DFT results

DFT (PBEsol) predicts that indium(I) bromide (InBr) (Cmcm, #63) (under biaxial strain of -4.5% in the (010) plane) has an average volume per atom of 28.6 Å³/atom. When unstrained InBr (Cmcm) is measured, the volume is 32.67 Å³/atom (diffraction).
MACE-MPA-0 (machine-learned potential) predicts that Au3Cu (Pmmn, #59) has an average volume per atom of 16.8 Å³/atom. Experimentally, Au3Cu (Pm-3m) has a volume of 17.07 Å³/atom (diffraction).
DFT (PBEsol) predicts that Sr3Sc2ZrO9 (P-3m1, #164) has an average volume per atom of 13.8 Å³/atom.
MACE-MPA-0 (machine-learned potential) predicts that InFeIr2 (Fm-3m, #225) has an average volume per atom of 15.6 Å³/atom.
mBEEF predicts that CsKLiSb (P21/m, #11) has an average volume per atom of 38.9 Å³/atom.
PET-OMat-S+D3(BJ) (machine-learned potential) gives thiourea (CH4N2S) (Pmc21, #26) an average volume per atom of 10.5 Å³/atom.
DFT-LDA gives Sr2RuS4 (I4/mmm, #139) an average volume per atom of 21.5 Å³/atom.
PET-MAD-S 1.6 (machine-learned potential) gives Zr3Nb2C4 (C2/m, #12) an average volume per atom of 13.6 Å³/atom.
DFT (PBEsol) gives SrYCuS2Se (Cmcm, #63) an average volume per atom of 22.3 Å³/atom.
rVV10 predicts that SnTa2Te5Se (Cm) has an average volume per atom of 29.5 Å³/atom.
DFT (r2SCAN) gives CoSbTe (Pmn21, #31) an average volume per atom of 20.9 Å³/atom.
hybrid DFT (HSE06) predicts that SrLaAsSe (R3m, #160) has an average volume per atom of 30.4 Å³/atom.
DFT (PBEsol) predicts that CrTe2 (Pnnm) (-1% biaxial strain in the (001) plane) (remark: not the ground state) has an average volume per atom of 22.9 Å³/atom.
DFT (PBEsol) predicts that Hf4NbC4 (I4/m, #87) (under biaxial strain of -3% in the (001) plane) has an average volume per atom of 12.7 Å³/atom.
MACE-MPA-0 (machine-learned potential) gives BeCu2PbSe4 (Ama2, #40) an average volume per atom of 23.0 Å³/atom.
DFT (PBEsol) gives Ti2Sb2TeSe (Imm2) (at 0.5 GPa) an average volume per atom of 21.3 Å³/atom.